Simulation summary

crystal  symmetry  case  experiment  functional  atomic volume [A^3/atom]
GeWO5  P4/n  -  -  r2SCAN+rVV10  12
BiInO3 (bismuth indate)  Pnma  spin polarisation off  BiInO3 (Pna21): volume 13.99 Å³/atom (diffraction)  r2SCAN  15
Co2Sb2O5  P21/c  -  -  r2SCAN+U+rVV10  13
GaHg2LiS4  I-4  -  -  r2SCAN+rVV10  22
AuTe2Cl  Cmcm  -  volume 26.16 Å³/atom (diffraction)  r2SCAN+rVV10  27
WSnSr2O6  P-62c  -  -  r2SCAN  13
Th2COSe  P3m1  -  -  r2SCAN  21
BaNb2Ni  Amm2  -  -  r2SCAN  30
SnLa2BaTe2  Cmcm  -  -  r2SCAN  37
MgBi2PbO8  P2  -  -  r2SCAN  13
Al3BiTe6  P-31m  -  -  r2SCAN+rVV10  33
NiB2O4 (nickel metaborate)  C2/c  -  -  r2SCAN+U  8